| Crystal | Space group | System | measured | Method | Result |
|---|---|---|---|---|---|
| Cu3 Ti1 | Pmmn, #59 | -1.5% uniaxial strain along [100] | - | HSE12 | cell volume per atom 13 A^3/atom |
| In1 Se2 Tl1 | R3m, #160 | - | In1 Se2 Tl1 (I4/mcm): volume 27.77 Å³/atom (diffraction) | r2SCAN | cell volume per atom 27 A^3/atom |
| Be1 Hg4 Se5 | I-4, #82 | - | - | vdW-DF2 | E_form -0.2 eV/atom |
| Hf3 Mo1 N4 | I4/mmm, #139 | - | - | OFR2 | electronic DOS in a window of about ±0.2 eV centered on the Fermi energy 0.516 states/eV per atom |